Calculated properties

PET-MAD-S 1.6 (machine-learned potential) run on Cs2CuBiBr6 (P4/mmm) finished: single-crystal elastic constant C44 = 9.82 GPa
HSE06 hybrid DFT run on HfZr₂GeO₈ (Amm2) finished: theoretical energy band gap = 4.18 eV
DFT (PBEsol) run on ordered Zr₀.₁₂₅Ti₀.₈₇₅Si (Amm2), -0.8% biaxial strain in the (100) plane finished: theoretical energy band gap = 0.00 eV
r2SCAN meta-GGA run on LiCuV₂O₆ (C2/c) finished: max. atomic spin moment m_s = 0.000 μB
SevenNet-l3i5 (machine-learned potential) run on cubic CsPbCl3 (Pm-3m) finished: volume per atom = 37.8 Å³ per atom; vs lab value: volume = 35.22 Å³/atom (diffraction)
MACE-MPA-0 (machine-learned potential) run on In2PAs (P-4m2) finished: volume per atom = 28.1 Å³ per atom
DFT (PBE) run on V6Cu2CO (P4/mmm), +3% biaxial strain in the (001) plane finished: ε_zz (z normal to the (001) plane) = -2.142 %
SevenNet-l3i5 (machine-learned potential) run on Pb₂HfZrO₆ (P4/mmm), at 5 GPa finished: volume per atom = 14.2 Å³ per atom
PBE+D3(BJ) run on MgSnO₂ (P4mm) (remark: doubtful) finished: c lattice constant = 4.577 Å
DFT (PBE) run on CaCoZnIn3 (Cmcm) finished: max. atomic spin moment m_s = 0.000 μB
PBE+D4 run on 3C-gallium phosphide finished: relative permittivity ε_r (electronic contribution, averaged over directions) = 10.62, static refractive index n(0) averaged over directions = 3.259, Δn (n_e − n_o) = 0.000; vs lab value: electronic permittivity = 9.09 (zincblende, 300 K), refractive index = 3.37 (sphalerite)
PET-OMat-S (machine-learned potential) run on TiCo2Be (Fm-3m), +0.75% biaxial strain in the (110) plane finished: strain energy = 1.320 meV atom⁻¹, average in-plane stress (σ_xx + σ_yy)/2 (tensile > 0) = 2.539 GPa